When W3MoS3Se5 (Cm) (-1.6% biaxial strain in the (100) plane) is calculated with LDA, the calculated lowest direct bandgap is 1.199 eV.

We ran r2SCAN+D3(BJ) on orthorhombic InI (Cmcm) (uniaxial strain ∥ [010]: +1.6%, transverse dimensions constant) and found that its calculated lowest direct bandgap is 1.676 eV.

When trigonal ordered Si0.5Ge0.5 (P3m1) is calculated with rSCAN, the calculated lowest direct bandgap is 1.120 eV.

When trigonal GeSc4Te7 (P-3m1) (+1.6% biaxial strain in (0001), no Poisson relaxation) is calculated with GGA-PBE, the calculated lowest direct bandgap is 1.005 eV.

When Ga3AlN4 (alloy, P63mc) is measured, the band gap is 3.95 eV (film, 106 nm, 300 K, spectroscopic ellipsometry). We ran HSE06@PBE on Ga3AlN4 (Pm) (at 20 GPa) and found that its calculated lowest direct bandgap is 4.474 eV.

When Li2O (Fm-3m) (at 4.5 GPa) is calculated with HSE06@PBE, the calculated lowest direct bandgap is 7.523 eV.

When trigonal AlGaInAs3 (P3m1) (in the InGaAlP3 lattice) is calculated with HSEsol, the calculated lowest direct bandgap is 1.482 eV.

We ran PBE0@PBE on rhombohedral PtLi8O6 (R-3) (under an applied pressure of 2.5 GPa) and found that its calculated lowest direct bandgap is 4.773 eV.

When Ba2ZrHfO6 (P4/mmm) is calculated with HSE06@PBE, the calculated lowest direct bandgap is 5.343 eV.

When Na2ZnPbO4 (I-4m2) (at 3 GPa) is calculated with GGA-PBEsol, the calculated lowest direct bandgap is 1.526 eV.

When Ba2ZrTiO6 (P4/mmm) (-0.5% biaxial strain in the (110) plane) is calculated with GGA-PBE, the calculated lowest direct bandgap is 2.322 eV.

When tetragonal TiBa2O4 (I4/mmm) (in the Ba2HfO4 lattice) is calculated with HSE, the calculated lowest direct bandgap is 3.320 eV.

We ran HSE06@PBE on monoclinic ordered Mg0.5Zn0.5SiN2 (P2_1) (under uniaxial strain of -1.5% in the [001] direction) and found that its calculated lowest direct bandgap is 5.323 eV.

We ran LDA on a two-dimensional (2D) nanosheet of GaSe (ε_biax = +1.2% in plane) and found that its calculated lowest direct bandgap is 1.836 eV.

When defect chalcopyrite CdAl2Te4 (I-4) is calculated with mBJ, the calculated lowest direct bandgap is 2.367 eV.

In experiments on unstrained TiO2 (anatase, I41/amd), the smallest direct gap is 3.98 eV (experiment quoted from earlier work). We ran LDA on TiO2-II (Pbcn) (+2% biaxial strain in the (100) plane) and found that its calculated lowest direct bandgap is 2.471 eV.

We ran GGA-PBEsol on IrSb3 (Im-3) (-0.8% uniaxial strain along [111]) and found that its calculated lowest direct bandgap is 0.171 eV.

We ran HSE06@PBE on trigonal ordered WS0.5Se0.5Te (P3m1) (+1.5% (0001) biaxial strain) and found that its calculated lowest direct bandgap is 1.330 eV.

When tetragonal Sn2Sc2Ca (P4mm) is calculated with GW (G0W0@PBEsol) (remark: doubtful: the step to a band edge, which was taken from another method's bands, may not hold here), the calculated lowest direct bandgap is 0.668 eV.

We ran GGA-PBE on a two-dimensional (2D) nanosheet of SnNBr and found that its calculated lowest direct bandgap is 1.355 eV.

We ran HSE06+SOC on trigonal ordered Mg0.5Zn0.5Se (P3m1) (under uniaxial strain of -0.5% in the [1-100] direction) and found that its calculated lowest direct bandgap is 2.489 eV.

When orthorhombic ordered SrHf0.5Zr0.5O3 (Pmm2) is calculated with LDA, the calculated lowest direct bandgap is 3.657 eV.

As measured, Cd0.5Zn0.5S0.5Se0.5 (wurtzite, P63mc) has a band gap of 2.43 eV (film, 300 K, optical transmission). We ran GGA-PBE on rhombohedral ordered Cd0.5Zn0.5S0.5Se0.5 (R3m) and found that its calculated lowest direct bandgap is 0.683 eV.

When unstrained SiC (3C, F-43m) is measured, the smallest direct gap is 6.0 eV (298 K). When 33R-SiC (R3m) (+1.6% uniaxial strain along [0001], other dimensions held) is calculated with r²SCAN, the calculated lowest direct bandgap is 3.550 eV.